Simulation summary

[optB86b-vdW] AuCu3-type ThSn3, (001) plane strained biaxially by -3%: average volume per atom = 25.9 Å³/atom; vs expt.: unstrained ThSn3 (Pm-3m): volume = 26.31 Å³/atom (diffraction)
[SevenNet-0 (machine-learned potential)] rhombohedral S1 Se1 Sn1 [No. 160]: average volume per atom = 26.3 Å³/atom
[MACE-MPA-0+D3(BJ) (machine-learned potential)] hexagonal ordered In0.5Ga0.5S [No. 187], (0001) plane strained biaxially by +4.5%: average volume per atom = 26.4 Å³/atom
[LAK] Ru3Co [Pmm2] (remark: doubtful): average volume per atom = 13.6 Å³/atom
[DFT-PBE] orthorhombic Cu3 In3 Sb2 [No. 25]: average volume per atom = 23.0 Å³/atom
[SevenNet-0 (machine-learned potential)] tetragonal Nb1 O8 Zr3 [No. 115], at 4.5 GPa: average volume per atom = 11.3 Å³/atom
[GFN1-xTB (tight binding)] rock-salt lead selenide, (110) plane strained biaxially by +1.6%: average volume per atom = 26.5 Å³/atom; vs expt.: unstrained PbSe (Fm-3m): volume = 28.71 Å³/atom (diffraction)
[MACE-MPA-0 (machine-learned potential)] trigonal Gd1 O3 Y1 [No. 156]: average volume per atom = 14.1 Å³/atom
[DFT-PBEsol] tetragonal Al2 In1 N4 Sc1 [No. 82]: average volume per atom = 12.5 Å³/atom
[rev-vdW-DF2] hexagonal As1 B2 N1 [No. 187]: average volume per atom = 13.4 Å³/atom
[DFT-r2SCAN] tetragonal Al1 B1 In2 N4 [No. 82], (001) plane strained biaxially by -1%: average volume per atom = 11.1 Å³/atom
[MACE-MPA-0 (machine-learned potential)] cubic ordered Ta3Ge0.5Si0.5 [No. 200], (001) plane strained biaxially by -1%: average volume per atom = 16.2 Å³/atom